Calculated properties

[SevenNet-0 (machine-learned potential)] TaVC₂ [R-3m, no. 166]: cell volume per atom = 10.2 Å^3/atom
[DFT-PBE] Zn₃V [Pm-3m, no. 221]: cell volume per atom = 14.0 Å^3/atom [experimental value: volume 14.24 Å³/atom (diffraction)]
[MEAM (force field)] CuPt [P3m1, no. 156]: cell volume per atom = 13.8 Å^3/atom
[PET-OMAD-S (machine-learned potential)] NbPb₂ScO₆ [Amm2, no. 38], ε_biax = -2% in the (100) plane: cell volume per atom = 13.4 Å^3/atom